DFT results

Within MACE-MPA-0 (machine-learned potential), tetragonal AuGaBi₂ (space group P4/mmm, #123) is found to have an average volume per atom of 25.2 Å3/atom.

Within DFT (PBE), MgSnN2 (space group P3m1) (-3% biaxial strain in the (0001) plane) is found to have a calculated band gap of 0.00 eV. Experimentally, unstrained MgSnN2 (alloy, Fm-3m) has a band gap of 2.3 eV.

monoclinic GeO₂ (space group C2/c, #15) ((001)-plane biaxial strain: -0.8%) was studied in DFT (PBE), where its unit-cell edge length a equals 9.167 Å, its cell length b equals 5.024 Å, its lattice parameter c equals 9.280 Å, its ρ_calc equals 3.544 g/cm³, its mean NN distance equals 1.750 Å and its shortest Ge–neighbor distance in the first coordination shell equals 1.735 Å. When unstrained GeO2 (tetragonal, P42/mnm) is measured, the density is 6.24 g/cm³.

Within DFT (PBE), trigonal PbMgSSe (space group P3m1, #156) is found to have a harmonic mean of the directional hole effective masses of 0.307 m_0.

Within DFT (PBE), tetragonal MnFeCo₃Ni₃ (space group P-4m2, #115) is found to have a unit-cell edge length a of 3.561 Å, a lattice parameter c of 7.042 Å, a ρ_calc of 8.623 g/cm³, a mean NN distance of 2.495 Å, a shortest Ni–neighbor distance in the first coordination shell of 2.486 Å and a distance from nickel to the furthest atom in its first coordination sphere of 2.521 Å.

orthorhombic PbGeO₄ (space group Cmmm, #65) was studied in DFT (PBE) (remark: without LO-TO splitting), where its highest phonon wavenumber at q = 0 (without LO–TO splitting) equals 672 cm^-1.

Within DFT (PBE), orthorhombic HfGeO₄ (space group Cmmm, #65) is found to have a m_e* of 0.32 m_0.

Within SCAN, PbCaRu2O6 (space group I-42m) is found to have an average DOS within approximately ±0.2 eV of the Fermi level of 0.461 states/eV per atom, a spin polarization P close to the Fermi level of -50.87 % and a largest local spin magnetic moment μ_spin of 1.231 μB.

Within MACE-MPA-0 (machine-learned potential), KRbSeBr6 (space group P4/nmm) is found to have an average volume per atom of 35.2 Å3/atom.

trigonal TiMo₃Se₃Te₅ (space group P3m1, #156) ((0001)-plane biaxial strain: -3%) was studied in rev-vdW-DF2, where its unit-cell edge length a equals 3.383 Å, its lattice parameter c equals 27.62 Å, its ρ_calc equals 7.345 g/cm³, its mean NN distance equals 2.630 Å, its shortest Mo–neighbor distance in the first coordination shell equals 2.546 Å and its distance from molybdenum to the furthest atom in its first coordination sphere equals 2.718 Å.

triclinic Bi₃SbSTe₅ (space group P1, #1) was studied in PBE+D3(BJ) (remark: doubtful: it relaxed to a cell whose proportions differ from the given one's by over 8%), where its formation energy from the elements equals -0.22 eV atom⁻¹.

trigonal Sc₃Al₂BN₆ (space group P3m1, #156) was studied in DFT (PBE) (remark: doubtful), where its m_e* equals 0.74 m_0.

Within DFT (PBE), orthorhombic SnPbGe₂ (space group Pmm2, #25) (-1.6% [001] uniaxial strain) is found to have an average volume per atom of 31.4 Å3/atom.

Within DFT (PBE), orthorhombic TaVO₅ (space group Pmn2₁, #31) is found to have a distance from oxygen to the furthest atom in its first coordination sphere of 2.149 Å.

Within PBE+U, tetragonal Rb₃FeF₅ (space group P4/mbm, #127) is found to have a magnetic moment of 0.44 μB/atom.

Within HSE06@PBE, rhombohedral MgCdS₂ (space group R-3m, #166) (P = 8 GPa) is found to have a calculated band gap of 2.48 eV.